First-principles data

According to r²SCAN, Pt (space group Fm-3m) (+3% uniaxial strain along [001]) has a volume per atom of 15.4 Å^3/atom. When unstrained Pt (Fm-3m) is measured, the volume is 15.08 Å³/atom (diffraction).
At the SevenNet-l3i5 (machine-learned potential) level, Zn₃In₂O₆ (space group R3m, #160) shows a volume per atom of 13.3 Å^3/atom.
According to PBEsol, NbAsS (space group Immm, #71) (-3% axial strain in the [001] direction) has a volume per atom of 16.9 Å^3/atom.
According to r²SCAN, Ga7AlN5As3 (space group P3m1) (-1.5% biaxial strain in the (0001) plane) has a volume per atom of 14.7 Å^3/atom.
At the r²SCAN+rVV10 level, Pb₃Sn₃Se₂S₄ (space group P1, #1) shows a volume per atom of 27.1 Å^3/atom.
At the PBEsol level, ordered Cd₀.₆Mg₀.₄Se (space group R3m, #160) shows a volume per atom of 27.3 Å^3/atom.
According to PBEsol, Zr2Nb2CoIrSi4 (space group C222) has a volume per atom of 15.9 Å^3/atom.
According to r²SCAN, LiCdSb (space group F-43m) has a volume per atom of 24.9 Å^3/atom.